Simulation summary

We ran PBEsol on MgLi2Br4 in No. 65 (+0.8% uniaxial deformation along [010]) and found that its theoretical smallest direct gap is 4.524 eV. When GaIn7Se4S4 in No. 156 ((0001) biaxial strain, ε_∥ = +3%, ε_⊥ = 0) is calculated with evGW0@r2SCAN, the theoretical smallest direct gap is 1.129 eV. We ran WC on Rh3Li2NaS6 in No. 148 and found that its theoretical smallest direct gap is 0.964 eV. We ran DSH on C6H8N2 in No. 14 (pressurized to 1.5 GPa) and found that its theoretical smallest direct gap is 6.032 eV. When GaIn4B2As7 in No. 44 is calculated with r2SCAN (remark: doubtful: the gap is so narrow that the bands may be crossed or inverted), the theoretical smallest direct gap is 0.084 eV. We ran rev-vdW-DF2 on N in No. 167 (pressurized to 1 GPa) and found that its theoretical smallest direct gap is 6.729 eV. Experimentally, N2 (Pa-3) has an optical gap of 8.5 eV (film, 6 K, VUV absorption). We ran LDA on AsS in No. 15 (pressurized to 4.5 GPa) and found that its theoretical smallest direct gap is 0.868 eV. We ran r2SCAN on La3YLu2O9 in P3m1 (+0.5% uniaxial strain along [0001]) and found that its theoretical smallest direct gap is 4.288 eV. We ran HSE06 on stannite ZnCu2GeSe4 in No. 121 (+1.5% biaxial strain parallel to (110)) and found that its theoretical smallest direct gap is 0.770 eV, its energy relative to the unstrained cell is 3.708 meV/atom and its mean in-plane stress, positive in tension is 1.788 GPa. Experimentally, unstrained ZnCu2GeSe4 (I-4) has a band gap of 1.38 eV (powder, diffuse reflectance). We ran PBEsol on Ag2SiS3 in No. 14 (+2% uniaxial deformation along [010]) and found that its theoretical smallest direct gap is 1.460 eV. When rock-salt KBr in Fm-3m (+3% uniaxial strain along [111]) is calculated with DD-RSH-CAM, the theoretical smallest direct gap is 7.574 eV. In the lab, unstrained KBr (Fm-3m) shows a band gap of 7.6 eV. When TiO2 in No. 194 (pressurized to 6 GPa) is calculated with r2SCANh, the theoretical smallest direct gap is 4.925 eV. As measured, TiO2 (anatase, I41/amd) at ambient pressure has a smallest direct gap of 3.5 eV. We ran evGW@r2SCAN on S in No. 154 and found that its theoretical smallest direct gap is 4.734 eV. We ran B1WC on Cd4HgTe2Se3 in Cm (+3% biaxial strain in the (100) plane) (remark: doubtful) and found that its theoretical smallest direct gap is 0.442 eV. When AgSi2AsP2 in Cc is calculated with r2SCAN, the theoretical smallest direct gap is 0.705 eV. When ferrocene (C10H10Fe) in No. 14 (pressurized to 1 GPa) is calculated with DD-r2SCANH, the theoretical smallest direct gap is 6.957 eV. When Tl2TeS4 in No. 12 is calculated with MN12-SX, the theoretical smallest direct gap is 1.672 eV. When Ta3SBr7 in No. 8 (+1.5% uniaxial deformation along [010]) is calculated with HSE12, the theoretical smallest direct gap is 1.872 eV and the median energy of the optical transitions is 6.900 eV. When Na2BaBe2F8 in R-3m is calculated with PBE0, the theoretical smallest direct gap is 9.911 eV. When TiAlAuSe4 in No. 82 (in the AgAlTiSe4 lattice) is calculated with HSE06, the theoretical smallest direct gap is 1.992 eV and the median energy of the optical transitions is 4.458 eV. We ran PBEsol on NbLa2KO6 in No. 12 and found that its theoretical smallest direct gap is 3.792 eV. When CdBa2SeO6 in No. 225 is calculated with TASK, the theoretical smallest direct gap is 1.134 eV. We ran DD-RSH-CAM+SOC on PbZn2O3 in Immm (at 2.5 GPa) and found that its theoretical smallest direct gap is 3.017 eV. When R-Nb2O5 (+2.4% axial strain along [001] at fixed cross-section) is calculated with r2SCAN, the theoretical smallest direct gap is 3.373 eV. In the lab, unstrained Nb2O5 (orthorhombic, Pbam) shows a band gap of 3.5 eV. We ran HSE06 on B2 MgO (pressurized to 4 GPa) and found that its theoretical smallest direct gap is 5.627 eV and its hole mass (harmonic mean over directions) is 1.045 m_e. Experimentally, MgO (rock salt, Fm-3m) at ambient pressure has a band gap of 7.7 eV. We ran HSEsol on Mg2SO4 in No. 13 and found that its theoretical smallest direct gap is 1.784 eV. When CaO2 in No. 15 is calculated with HSE06, the theoretical smallest direct gap is 5.425 eV. When PbSr2B3P3O15 in No. 5 is calculated with MGGAC, the theoretical smallest direct gap is 6.038 eV. We ran HSE06 on Zn3Hg2MgSe6 in No. 25 (pressurized to 2 GPa) and found that its theoretical smallest direct gap is 1.430 eV. We ran HSE06 on InScN2 in No. 166 and found that its theoretical smallest direct gap is 3.642 eV. We ran GW (G0W0@HSE06) on HgGe2O5 in No. 2 and found that its theoretical smallest direct gap is 3.577 eV. When Cu2CdSiS4 in Pmn21 (at 2.5 GPa) is calculated with HSE12, the theoretical smallest direct gap is 2.885 eV and the median energy of the optical transitions is 7.442 eV. In the lab, Cu2CdSiS4 (orthorhombic, Pmn21) at ambient pressure shows a band gap of 2.45 eV.